First-principles data

Ag2ZnSiSSe3 (No. 8), -0.8% isotropic strain within the (100) plane by DFT (r2SCAN) => lowest optical phonon at the zone centre (negative if imaginary) 40.27 cm⁻¹
Ag2ZnSiS4 (No. 7), +3% isotropic strain within the (010) plane by DFT (PBEsol) => static dielectric constant 10.0
CdZnSSe (No. 25), -1.2% isotropic strain within the (001) plane by PBE0 => calculated band gap 2.65 eV [measured: Cd0.5Zn0.5S0.5Se0.5 (wurtzite, P63mc): band gap = 2.43 eV (film, 300 K, optical transmission)]
Cd3ZnSTe3 (No. 156) by DFT (PBEsol) => volume 30.1 Å³ per atom
Sr3Ca3GeS8 (No. 166) by SevenNet-0 (machine-learned potential) => bulk modulus 51 GPa
Ag3Au2Zn (No. 123) by PET-OMAD-S (machine-learned potential) => elastic constant C11 104.2 GPa, elastic constant C12 126.9 GPa, elastic constant C13 122.4 GPa, elastic constant C33 157.1 GPa, elastic constant C44 44.54 GPa
Hf2SnSiO8 (No. 119) by DFT (PBEsol) (remark: doubtful: the cell and its end members may not have kept one structure) => energy of mixing from HfSiO4 and HfSnO4 in the I41/amd structure 34.86 meV/atom
Cd3S2Se (No. 71) by DFT (LDA) => formation energy -0.55 eV per atom
YCuP2 (No. 119) by DFT (PBEsol) => density of states within about 0.2 eV of the Fermi level 0.266 states/eV per atom, mean Fermi velocity 4.654 10⁵ m/s, shear modulus (Hill average) 66.84 GPa, Young's modulus (Hill average) 166.8 GPa, elastic constant C11 195.4 GPa, elastic constant C12 86.64 GPa
ScAuGe (No. 216) by DFT (r2SCAN) => mean lattice thermal conductivity at 300 K 13.86 W/(m K), mean lattice thermal conductivity at 300 K with a single isotope of each element 13.96 W/(m K)
LaSn2Sb (No. 123) by MS-B86bl (remark: doubtful: it includes the strain energy of another functional's geometry) => formation energy -0.66 eV per atom
Hf2NbBi (No. 123) by DFT (PBEsol) => formation energy -0.16 eV per atom
LiIrAs2O6 (No. 146) by DFT (LDA) (remark: doubtful: it relaxed to a cell whose proportions differ from the given one's by over 8%) => volume 10.9 Å³ per atom
In2AlGaS4 (No. 8) by DFT (PBEsol) => hole mass (harmonic mean over directions) 0.472 m_e, shear modulus (Hill average) 21.83 GPa, Young's modulus (Hill average) 54.28 GPa, highest zone-centre vibration of the computed cell 464.3 cm⁻¹, energy of mixing from InAlS2 and InGaS2 in the Ima2 structure 1.853 meV/atom, Poisson's ratio (Hill average) 0.243
PtTe2 (P-3m1) by WC => density of states within about 0.2 eV of the Fermi level 0.420 states/eV per atom, mean Fermi velocity 5.131 10⁵ m/s
Rb3YBr6 (R-3) by LAK => mean electron effective mass 0.47 electron masses
Cs2Hg3Sn2S8 (No. 2) by DFT (r2SCAN) => volume 30.5 Å³ per atom
Ag2CdSiS4 (No. 31), -0.8% isotropic strain within the (010) plane by DFT (PBEsol) => lowest optical phonon at the zone centre (negative if imaginary) 32.25 cm⁻¹
LiHfPdGa (No. 216) by TPSS => volume 15.3 Å³ per atom
Na2Sn2O5 (No. 12) by optB86b-vdW => calculated band gap 1.20 eV
Ti4V (I4/m) by r2SCAN+rVV10 => formation energy 0.10 eV per atom
TaGeAs (No. 107) by optB88-vdW => density of states within about 0.2 eV of the Fermi level 0.419 states/eV per atom, mean Fermi velocity 7.173 10⁵ m/s
Mg2Y2Au2AgZn (P-4m2), on the lattice of Mg2Sc2Au2AgZn by DFT (r2SCAN) => density of states within about 0.2 eV of the Fermi level 0.497 states/eV per atom
Ta3Ni2 (I4/mmm) by PET-OMat-S (machine-learned potential) (remark: without LO-TO splitting) => highest zone-center phonon frequency 224 cm⁻¹
YAsO2S (No. 156) by DFT (PBEsol) (remark: without LO-TO splitting) => highest zone-center phonon frequency 455 cm⁻¹
Al4N3P (No. 8), applied [010]–[100] shear of +0.75% by PET-OMat-S (machine-learned potential) => energy relative to the unstrained cell 0.232 meV/atom, shear stress 0.695 GPa
In4GeSb2S (No. 121) by PET-MAD-S 1.6 (machine-learned potential) => volume 31.2 Å³ per atom
AgHfPd2 (No. 123) by MACE-MPA-0 (machine-learned potential) => bulk modulus 143 GPa
Ga4Se3S5 (No. 1) by MS0 => hole mass (harmonic mean over directions) 1.334 m_e
Cu2B2S3Se (C2), -2% biaxial strain in the (001) plane by mBJ => calculated smallest direct gap 2.086 eV
Ba3PbZr2O9 (No. 164) by HSE06+BSE => binding energy of the lowest direct exciton 0.718 eV, refractive index at 589 nm with excitons 2.268
In5P4Sb (I-4m2), -3% biaxial strain in the (001) plane, other dimensions held by PET-OMAD-S (machine-learned potential) => lowest optical phonon at the zone centre (negative if imaginary) 31.61 cm⁻¹